First-principles data

With r2SCAN meta-GGA, we obtain for MgNi6Al5 (Immm, No. 71) a K_0 of 160 GPa.

Calculations on BaNi2Al3 (Cmcm, No. 63) with r2SCAN meta-GGA yield a K_0 of 90 GPa.

Calculations on La2MgAu4Ge3 (P-4m2) with r2SCAN meta-GGA yield a K_0 of 93 GPa.

Calculations on TiNi5Ga2 (I4/mmm, No. 139) with r2SCAN meta-GGA yield a K_0 of 194 GPa.

Calculations on Y2WCoSi2C (Cm, No. 8) with r2SCAN meta-GGA yield a K_0 of 131 GPa.

Calculations on TiIr4Zn3 (I4/mmm, No. 139) with r2SCAN meta-GGA yield a K_0 of 241 GPa.

Calculations on Nb5Mo4 (I4/mmm, No. 139) with r2SCAN meta-GGA yield a K_0 of 217 GPa.

Calculations on Ti2Ni9As (P4/mmm, No. 123) with r2SCAN meta-GGA yield a K_0 of 210 GPa.

Calculations on Ba2In4GaAl3 (P-4m2, No. 115) with r2SCAN meta-GGA yield a K_0 of 46 GPa.

Calculations on Hg3SeS2 (Cc, No. 9) with r2SCAN+rVV10 yield a K_0 of 59 GPa.

With r2SCAN meta-GGA, we obtain for Y2TiSnO7 (Imma, No. 74) a K_0 of 194 GPa.

Calculations on NdCuGa3 (I4mm, No. 107) with r2SCAN meta-GGA yield a K_0 of 91 GPa.

With r2SCAN meta-GGA, we obtain for LiSrSbS3 (P21/c, No. 14) a K_0 of 31 GPa.

With r2SCAN meta-GGA, we obtain for SrPt2Zn2 (I4/mmm) a K_0 of 100 GPa.

With r2SCAN meta-GGA, we obtain for CaCdPb (P-62m, No. 189) a K_0 of 43 GPa.

With r2SCAN meta-GGA, we obtain for V3Zn4 (P21/m, No. 11) a K_0 of 115 GPa.

Calculations on V8C3N2 (C2/m, No. 12) with r2SCAN meta-GGA yield a K_0 of 239 GPa.

With r2SCAN+U, we obtain for GdMnO3 (Pnma, No. 62) a K_0 of 165 GPa. Experiment gives it a bulk modulus of 175 GPa (orthorhombic perovskite, 300 K, synchrotron powder XRD in DAC).

Calculations on Ca5LaMg4 (P4/mmm) with r2SCAN meta-GGA yield a K_0 of 24 GPa.

Calculations on Sb4Te3 (R-3m, No. 166) with r2SCAN+rVV10 yield a K_0 of 34 GPa.

With r2SCAN meta-GGA, we obtain for Mg2Pt6B (Fm-3m, No. 225) a K_0 of 204 GPa.

With r2SCAN meta-GGA, we obtain for Sr2Pd5In4 (Fmmm, No. 69) a K_0 of 77 GPa.

Calculations on Li3NbO4 (Pmn21, No. 31) with r2SCAN meta-GGA yield a K_0 of 63 GPa.

With r2SCAN meta-GGA, we obtain for MnRh4CuAl2 (P4/mmm, No. 123) a K_0 of 205 GPa.